* Ag₂CO₃ (P2₁/m), P = 5 GPa: HSE06 theoretical band gap 2.04 eV; vs experiment: Ag2CO3 (monoclinic, P21/m) at ambient pressure: band gap = 2.5 eV
* Ga3BN2As2 (Cm): HSE06 theoretical band gap 0.00 eV
* Cu₂MgSnS₄ (I4̄): HSE06 theoretical band gap 1.51 eV; vs experiment: Cu2MgSnS4 (I-4): band gap = 1.55 eV (film, optical absorption)
* BaCaN4 (C2), -1% biaxial strain in the (001) plane: r2SCAN+D3(BJ) theoretical band gap 0.00 eV